{"compound": "Al₂GaInP₄", "space_group": "Pm, No. 6", "system": "strained +6.75% in shear between [001] and [100]", "method": "DFT-LDA", "average distance from each atom to its closest neighbor [angstrom]": 2.362, "distance from gallium to the closest atom in its first coordination shell [angstrom]": 2.361, "longest Ga–neighbour distance in the first coordination sphere [angstrom]": 2.382}
{"compound": "AlGaAsSb", "space_group": "R3m, No. 160", "method": "GGA-PBE", "ΔHf [eV per atom]": -0.27}
{"compound": "platinum ditelluride", "space_group": "P3̄m1, No. 164", "system": "-1.5% equibiaxial strain in (101̄0)", "method": "GGA-PBEsol", "density of states within about 0.2 eV of the Fermi energy [states/eV per atom]": 0.394, "average Fermi velocity [10⁵ m/s]": 5.707, "E(ε) − E(0) [meV atom⁻¹]": 4.040, "average in-plane stress (tensile positive) [GPa]": -1.809}
{"compound": "Mo₂HfN₃", "space_group": "P6̄m2, No. 187", "method": "GGA-PBEsol", "density of states within about 0.4 eV of the Fermi energy [states/eV per atom]": 0.407}
{"compound": "MoTaTi", "space_group": "Imma, No. 74", "method": "DFT-LDA", "calculated electronic band gap [eV]": 0.00}
{"compound": "Au2Pd2SnSb", "space_group": "Pmm2", "method": "MACE-MPA-0 (machine-learned potential)", "remark": "doubtful: it relaxed to a cell whose proportions differ from the given one's by over 8%", "ΔHf [eV per atom]": -0.06}
{"compound": "CdK₂F₂Cl₂", "space_group": "P4/mmm, No. 123", "method": "DFT-LDA", "hole effective mass mh* harmonically averaged over directions [m_0]": 0.861}
{"compound": "CdS", "space_group": "P63mc", "measured": "CdS (wurtzite, P63mc): bulk modulus = 62 GPa (298 K)", "method": "Stillinger-Weber (force field)", "bulk elastic modulus [GPa]": 61}
{"compound": "Al₂InBSb₄", "space_group": "P3m1, No. 156", "method": "GGA-PBE", "crystal density [g cm⁻³]": 4.820, "average distance from each atom to its closest neighbor [angstrom]": 2.575, "a-axis lattice constant [angstrom]": 4.295, "c-axis lattice parameter [angstrom]": 14.38, "average of the 4 shortest interatomic distances from the In site [angstrom]": 2.785}
{"compound": "W3AlC2", "space_group": "P63/mmc", "method": "PET-OMAD-S (machine-learned potential)", "atomic volume [Å³/atom]": 12.2}
{"compound": "Al₃BAs₄", "space_group": "R3m, No. 160", "method": "GFN1-xTB (tight binding)", "atomic volume [Å³/atom]": 19.5}
{"compound": "Ru₃AgSi₂", "space_group": "P6/mmm, No. 191", "method": "GGA-PBE", "spin polarisation in the vicinity of the Fermi level [%]": -25.20, "highest spin magnetic moment among all atomic sites [μB]": 0.634}
{"compound": "cobalt", "space_group": "Fm3̄m, No. 225", "measured": "Co (cubic close-packed (fcc), nanocrystalline, Fm-3m): ordered moment = 1.8 μB (film, 21.6 nm, for Co, 300 K, SQUID magnetometry)", "method": "r²SCAN", "density of states within about 0.2 eV of the Fermi energy [states/eV per atom]": 0.649, "average Fermi velocity [10⁵ m/s]": 5.398, "spin polarisation in the vicinity of the Fermi level [%]": -60.69, "highest spin magnetic moment among all atomic sites [μB]": 1.909}
{"compound": "ZrNb5", "space_group": "P2/m", "system": "+1.5% uniaxial strain along [010]", "method": "r²SCAN", "density of states within about 0.2 eV of the Fermi energy [states/eV per atom]": 1.404}
{"compound": "α-titanium", "measured": "volume = 17.64 Å³/atom (diffraction)", "method": "optB88-vdW", "atomic volume [Å³/atom]": 17.0}
{"compound": "B2 RuV", "system": "-2% equibiaxial strain in (001)", "measured": "unstrained RuV (CsCl type, Pm-3m): band gap = 0 eV (a metal, no gap)", "method": "WC", "calculated electronic band gap [eV]": 0.00}